Computed values

compound & symmetry & system & method & atomic volume [Å³/atom] & experimental value \\
\hline
trigonal CoAg$_2$Cu$_3$Sn$_6$ & P3m1 & - & AM05 & 19.2 & - \\
ScTiNO2 & Imma & - & MACE-MPA-0 (machine-learned potential) & 10.9 & - \\
rhombohedral Ga$_2$SeS & R3m & (0001) biaxial strain, ε = +1% & r²SCAN+D4 & 23.4 & - \\
rhombohedral Pd$_2$NiSn$_4$ & R$\bar{3}$m & under uniaxial strain of +1.5% in the [1$\bar{1}$00] direction & r²SCAN & 20.3 & - \\
AlB3NP3 & Pm & - & GGA-PBEsol & 11.7 & - \\
monoclinic Cs$_4$Pb$_4$I$_3$Cl$_9$ & Pm & (100) biaxial strain, ε = +2% & PET-OMat-S (machine-learned potential) & 39.9 & - \\
monoclinic Y$_4$AuAsSe$_2$ & P2/m & under uniaxial strain of -0.8% in the [010] direction & r²SCAN & 24.7 & - \\
Ru5NiAl6 & Cmmm & - & vdW-DF3-opt1 & 13.0 & - \\
tetragonal Sc$_5$AgSe$_8$ & I$\bar{4}$ & - & GGA-PBEsol & 22.6 & - \\
C4H10Br2CuN10 & P-1 & at 2 GPa & MACE-MPA-0+D3(BJ) (machine-learned potential) & 10.7 & C4H10Br2CuN10 (P-1) at ambient pressure: volume = 11.06 Å³/atom (295 K, diffraction) \\
Ag5PdAl9 & R3 & +3.6% biaxial strain in the (10-10) plane & r²SCAN & 17.9 & - \\
tetragonal Au$_4$Sn & I4/m & - & BEEF-vdW & 19.9 & - \\
orthorhombic CdCu$_2$O$_3$ & Pmmn & - & GGA-PBEsol & 11.7 & - \\
orthorhombic Mg$_8$SeTe$_7$ & Pmm2 & under uniaxial strain of +3% in the [010] direction & HSE & 33.0 & - \\
rhombohedral lanthanum chromium oxide & R$\bar{3}$c & - & r²SCAN & 11.7 & volume = 11.79 Å³/atom (diffraction) \\
orthorhombic NbW$_3$S$_4$Se$_4$ & Imm2 & under uniaxial strain of +3% in the [001] direction & GFN1-xTB (tight binding) & 17.9 & - \\